Fe₂Pd(P₂O₇)₂ in P2₁/c
functional: r2SCAN+U and HSE06
ε(0): 7

BS in P3̄m1
functional: r2SCAN and r2SCAN+rVV10
ε(0): 6

Hf₃Pd₄Bi₂Sb₂ in I4̄2m
functional: r²SCAN
ε(0): 22

YP₅ in P2₁/m
functional: r²SCAN
ε(0): 13

Rb2PtSe2 in Immm
functional: r2SCAN and r2SCAN+rVV10
ε(0): 8

CaTaF₇ in P2₁/m
functional: r²SCAN
ε(0): 10

Sr₂GaNbO₆ in I4/m
functional: r²SCAN
ε(0): 30

Mg₂HgS₃ in Fdd2
functional: r²SCAN
ε(0): 9

Sr2La2Cr3MoO12 in C2/m
functional: r2SCAN+U and HSE06
ε(0): 23

MgSnN₂ in I4̄2d
functional: r²SCAN
ε(0): 10

Cs2PtCl4 in P4/mmm
functional: r2SCAN and r2SCAN+rVV10
ε(0): 4

MgGa₂O₄ in R3m
functional: r²SCAN
ε(0): 10
observed: MgGa2O4 (alloy, Fd-3m): static permittivity = 9.4 (microwave Hakki-Coleman resonator)

MgTa₂O₆ in P321
functional: r²SCAN
ε(0): 34
observed: MgTa2O6 (P42/mnm): static permittivity = 30.3 (ceramic, at microwave frequency)

antifluorite Li₆CoO₄
functional: r2SCAN+U and HSE06
ε(0): 8

HgGa4As4S in R3m
functional: r²SCAN
ε(0): 15

MnGa₂TeS₃ in P1
functional: r2SCAN and HSE06
ε(0): 9